Simulation summary

DFT (PBE) predicts that the (001) surface of Pd2Ni3 (C2/m) (10.9 Å film) has an average nearest-neighbor distance of 2.491 angstrom, a z_max − z_min of the slab's atomic positions of 9.325 angstrom and a shortest interatomic distance d_min of 2.439 angstrom.
DFT (PBEsol) gives Li₆CoCl₈ (I4/mmm) a largest atomic spin magnetic moment of 2.463 Bohr magnetons.
DFT (PBE) gives S_P (site 2 of 4) in InGa₃P₄ (R3m) (1 out of 16) a substitution energy of 0.4 eV.
rVV10 predicts that an InAl₂P₃(1 0 0) slab (I4̄m2) (t_film = 7.9 Å) has a calculated E_g^dir of 1.762 eV.
DFT (PBE) predicts that a (010) surface slab of TiVS₂ (approximately 12 Å thick, indexed in the unit cell of the ordered structure) has a density of states within about 0.2 eV of the Fermi energy of 0.697 states/eV per atom.
SevenNet-l3i5 (machine-learned potential) predicts that a Li₂HOI(0 0 1) slab (Pnma) (t_film = 9.9 Å) has a γ_surf of 0.2 J/m2.
DFT (PBEsol) predicts that an In₂NP(1 0 0) slab (Pmn2₁) (t_film = 3.8 Å) has an average nearest-neighbor distance of 2.177 angstrom, a z_max − z_min of the slab's atomic positions of 3.025 angstrom and a shortest interatomic distance d_min of 2.068 angstrom.
DFT (PBE) predicts that an omega-phase Ti(0001) slab (t_film = 9.3 Å) (remark: doubtful: it includes the strain energy of another functional's geometry) has a γ_surf of 1.9 J/m2. Measurements on Ti (phase not stated) find a mean surface energy of 1.7 J/m² (high temperature, printed temperature unit doubtful).
hybrid DFT (HSE06) predicts that Si_Sb in a sheet of BiSbTe₃ (+0.8% in-plane biaxial strain, 25% Si doping) has a calculated largest E_g near the Fermi energy of 0.448 eV and a calculated energy gap between occupied and unoccupied states of 0.000 eV.
DFT (PBEsol) gives an A-type Sc₂O₃(101̄1) slab (t_film = 10.3 Å) an EA of 1.8 eV.
DFT-LDA gives a freestanding sheet of 2H-SnS₂ (P3̄m1) (2-layer stack) a calculated E_g of 1.4 eV. Experimentally, SnS2 (P-3m1) has a band gap of 2.27 eV (monolayer).
DFT-LDA gives a Ni(1 1 1) slab (Fm3̄m) (t_film = 9.9 Å) a γ_surf of 2.5 J/m2. When Ni (Fm-3m) is measured, the mean surface energy is 2.28 J/m² (crystal-vapor).
DFT-LDA predicts that a freestanding sheet of MoReS₄ (Pm) (1L) (remark: doubtful: it includes the strain energy of another functional's geometry) has a ΔE_f of -0.7 eV/atom.
DFT (PBEsol) gives Zr₂SiGe₃ (Cm) a mass density of 6.813 g/cm³, an average nearest-neighbor distance of 2.636 angstrom, a lattice parameter a of 7.536 angstrom, a b lattice parameter of 7.463 angstrom, a unit-cell edge length c of 7.662 angstrom and a lattice angle β of the conventional cell of 104.2 °.
DFT-LDA predicts that a freestanding sheet of WMoSe₄ (Pm) (2-layer stack) has a calculated E_g^dir of 1.331 eV. As measured, bulk WMoSe4 (alloy, P63/mmc) has a smallest direct gap of 1.6 eV (80 K, reflectance).
PBE+D3(BJ) gives a freestanding sheet of SnSSe (P2/m) (2-layer stack) an effective mass of electrons of 0.35 mₑ.